According to PET-OMAD-S (machine-learned potential), Ag<sub>3</sub>VTe<sub>4</sub> (space group P-43m) (remark: without LO-TO splitting) has a top zone-centre optical mode of 265 cm^-1.
According to v2-sregTM, Ag<sub>4</sub>CuIn<sub>3</sub> (space group P2/m) has a density of states within about 0.2 eV of the Fermi energy of 0.261 states/eV per atom.
At the rev-vdW-DF2 level, CaAgTeBr (space group R-3m) (on the lattice of CaAgTeI) shows an electron effective mass of 0.26 m0.
At the SevenNet-0+D3(BJ) (machine-learned potential) level, TiN<sub>2</sub>O<sub>6</sub>F<sub>2</sub> (space group P-3m1) shows a lowest zone-center optical phonon frequency (negative if imaginary) of -139.4 cm^-1.
According to DFT-PBEsol, Cd2Zn3S4Te (space group R3m) (remark: without LO-TO splitting) has a top zone-centre optical mode of 329 cm^-1.
At the DFT (r2SCAN) level, full-Heusler MnNi<sub>2</sub>Sb shows a calculated band gap of 0.00 eV.
At the DFT-PBEsol level, CaAgAs (space group P-62m) shows a G<sub>VRH</sub> of 42.32 GPa, a Young's modulus E in the Hill approximation of 105.7 GPa, a relative total energy (P63mc phase taken as zero) of -45.45 meV/atom, a Poisson's ratio (Voigt–Reuss–Hill average) of 0.249, a longitudinal sound speed in the polycrystalline material of 4.604 km s⁻¹ and a polycrystalline transverse sound velocity of 2.661 km s⁻¹.
According to vdW-DF2, Mg<sub>3</sub>STe<sub>2</sub> (space group Imm2) has a calculated minimum direct band gap of 1.857 eV.
According to GFN1-xTB (tight binding), SiSn (space group P-3m1) (+2% uniaxial strain along [11-20], other dimensions held) has an elastic strain energy of 3.193 meV/atom and a longitudinal stress in uniaxial tension (+) or compression (−) of 1.886 GPa.
At the PBEsol+D3 level, calcium acetylide-II (space group C2/c) (remark: doubtful: it includes the strain energy of another functional's geometry) shows an E<sub>form</sub> of 0.07 eV/atom. Measurements on CaC2 (I4/mmm) find a formation enthalpy of -61 kJ/mol, or -0.21 eV/atom (298 K, literature experimental value).
At the hybrid DFT (HSE06) level, TaAg<sub>2</sub>Al<sub>2</sub>Ge (space group I4/mmm) shows a volume of 17.1 Å³/atom.
According to PET-MAD-S 1.6 (machine-learned potential), Y<sub>2</sub>Au<sub>2</sub>ZnHg<sub>2</sub> (space group P-1) (P-1 order with 75% unlike pairs) has a Debye temperature from elastic constants of 174.1 K.
At the DFT-PBEsol level, Pb<sub>3</sub>Cd<sub>2</sub>S<sub>4</sub>Se (space group R3m) shows a lattice parameter along the a axis of 4.057 Å, a c of 49.84 Å, a volumetric mass density of 7.387 g/cc and a mean nearest-neighbour (NN) spacing of 2.840 Å.
At the DFT-PBEsol level, BaSrCdLaTe<sub>4</sub> (space group Imma) (Imma order with 50% unlike pairs) (remark: doubtful: the average over energy may be far from the value at the Fermi level itself, and can even change the other way) shows a density of states within about 0.4 eV of the Fermi energy of 0.464 states/eV per atom.
According to M06-HF, carbon diselenide (CSe<sub>2</sub>) (space group Cmce) has a calculated band gap of 7.62 eV.
According to DFT-PBEsol, ZnInSbSe (space group R3m) has a volume of 28.8 Å³/atom.
At the DFT-PBEsol level, BiNbO4 (space group P-1) (+0.5% biaxial strain in the (010) plane) shows an electron effective mass of 0.98 m0.
According to DFT-PBEsol, ZrTi<sub>2</sub>SnS<sub>8</sub> (space group C2/m) has a volume of 21.0 Å³/atom.
At the DFT-PBEsol level, V<sub>2</sub>Pt<sub>3</sub> (space group Cmcm) shows a volume of 14.1 Å³/atom.
At the DFT (LDA) level, RbCs5As2 (space group P3m1) shows a density of states within about 0.2 eV of the Fermi energy of 0.405 states/eV per atom.
According to PET-MAD-S 1.6 (machine-learned potential), Mg3SnSe2Te2 (space group R3m) (-2.4% biaxial strain in the (11-20) plane) has a volume of 24.3 Å³/atom.
At the N12 level, Rb2I3BrF2 (space group I4mm) (remark: without LO-TO splitting) shows a top zone-centre optical mode of 279 cm^-1.
According to PET-MAD-S 1.6 (machine-learned potential), Ti<sub>4</sub>Te<sub>5</sub>S (space group C2/m) has a G<sub>VRH</sub> of 33.05 GPa, a Young's modulus E in the Hill approximation of 80.93 GPa, a Poisson's ratio (Voigt–Reuss–Hill average) of 0.225, a longitudinal sound speed in the polycrystalline material of 3.929 km s⁻¹, a polycrystalline transverse sound velocity of 2.342 km s⁻¹ and a Debye temperature from elastic constants of 268.5 K.
At the r²SCAN+SOC level, CoMn (space group P4/mmm) (on the lattice of IrMn) shows a density of states within about 0.4 eV of the Fermi energy of 0.838 states/eV per atom, a highest spin magnetic moment among all atomic sites of 3.770 μ_B and a maximum absolute m<sub>orb</sub> over all atomic sites of 0.069 μ_B.